Simulation summary

formula; symmetry; system; method; remark; result; measured
vanadium silicide VSi₃; Pm3̄n, #223; fixed VGe₃ cell; r2SCAN+rVV10; -; "D(E) averaged from about 0.2 eV below to about 0.2 eV above E_F 0.483 states/eV per atom; spin polarisation near the Fermi level -46.54 %; highest spin magnetic moment among all atomic sites 1.687 Bohr magnetons"; -
SnSi₃C₂Ge₂; Cm, #8; biaxial ε_∥ = -0.5%, (001) plane; r2SCAN; -; "D(E) averaged from about 0.2 eV below to about 0.2 eV above E_F 0.037 states/eV per atom; E(ε) − E(0) 0.670 meV/atom; half-trace of the in-plane stress tensor (compression negative) -1.130 GPa"; -
tantalum niobium chromium nitride Ta₂NbCrN₄; P3m1, #156; biaxial ε_∥ = +1.2%, (0001) plane; AM05; doubtful; "D(E) averaged from about 0.2 eV below to about 0.2 eV above E_F 0.506 states/eV per atom; E(ε) − E(0) 3.668 meV/atom; half-trace of the in-plane stress tensor (compression negative) 3.913 GPa"; -
Fe₃CoS₂Se₂; Pm, #6; -; PBE; -; D(E) averaged from about 0.2 eV below to about 0.2 eV above E_F 0.755 states/eV per atom; -
tungsten rhenium sulfide WReS₄; P6̄m2, #187; -; r2SCAN+rVV10; -; "D(E) averaged from about 0.2 eV below to about 0.2 eV above E_F 0.384 states/eV per atom; spin polarisation near the Fermi level 67.89 %; highest spin magnetic moment among all atomic sites 0.774 Bohr magnetons"; -
rock-salt zirconium(II) oxide; Fm3̄m, #225; -; AM05; -; D(E) averaged from about 0.2 eV below to about 0.2 eV above E_F 0.485 states/eV per atom; -
ZrHfCN; Cm; +3% biaxial strain in the (010) plane, other dimensions held; revPBE; -; "D(E) averaged from about 0.2 eV below to about 0.2 eV above E_F 0.265 states/eV per atom; E(ε) − E(0) 38.14 meV/atom; half-trace of the in-plane stress tensor (compression negative) 15.12 GPa"; -
CuSbBiS; P4/nmm; at 3 GPa; PBEsol; -; D(E) averaged from about 0.2 eV below to about 0.2 eV above E_F 0.428 states/eV per atom; -
Pb₄C₃Ge; P4̄m2, #115; +3% biaxial strain parallel to (001), zero out-of-plane strain; revPBE+D3(BJ); doubtful; "D(E) averaged from about 0.2 eV below to about 0.2 eV above E_F 0.215 states/eV per atom; E(ε) − E(0) 16.20 meV/atom"; -
chromium nickel boride CrNiB₈; C2/m, #12; -; r2SCAN; -; "D(E) averaged from about 0.2 eV below to about 0.2 eV above E_F 0.277 states/eV per atom; spin polarisation near the Fermi level 1.54 %; highest spin magnetic moment among all atomic sites 0.677 Bohr magnetons"; -
TaNbCN; R3m, #160; -; PBE; -; "D(E) averaged from about 0.2 eV below to about 0.2 eV above E_F 0.295 states/eV per atom; ⟨v_F⟩ 7.874 10⁵ m/s"; -
iridium platinum nickel silicide Ir₂PtNiSi₄; Pm, #6; uniaxial [100] strain of -1.2%; PBE; -; "D(E) averaged from about 0.2 eV below to about 0.2 eV above E_F 0.222 states/eV per atom; E(ε) − E(0) 1.924 meV/atom; uniaxial stress (tension positive) -3.604 GPa"; -
hafnium tantalum carbide HfTaC₂; P4/mmm, #123; -; r2SCAN; -; "D(E) averaged from about 0.2 eV below to about 0.2 eV above E_F 0.251 states/eV per atom; ⟨v_F⟩ 8.509 10⁵ m/s; G_H 222.8 GPa; isotropic Young's modulus in the Voigt–Reuss–Hill (VRH) scheme 534.5 GPa; stiffness matrix element C11 579.6 GPa; stiffness matrix element C12 178.9 GPa"; HfTaC2 (alloy, Fm-3m): Young's modulus = 559.3 GPa
IrAl₂ intermetallic; Fm3̄m, #225; -; PBEsol; -; "D(E) averaged from about 0.2 eV below to about 0.2 eV above E_F 0.418 states/eV per atom; ⟨v_F⟩ 8.465 10⁵ m/s"; -
ordered W₀.₅Mo₀.₅N; P3̄m1, #164; +2% biaxial strain parallel to (0001), zero out-of-plane strain; PBEsol; -; "D(E) averaged from about 0.2 eV below to about 0.2 eV above E_F 0.446 states/eV per atom; ⟨v_F⟩ 7.160 10⁵ m/s; E(ε) − E(0) 20.00 meV/atom; half-trace of the in-plane stress tensor (compression negative) 15.69 GPa"; -
AlZrCN; P4/mmm; -1.5% biaxial strain in the (001) plane; LDA; -; D(E) averaged from about 0.2 eV below to about 0.2 eV above E_F 0.247 states/eV per atom; -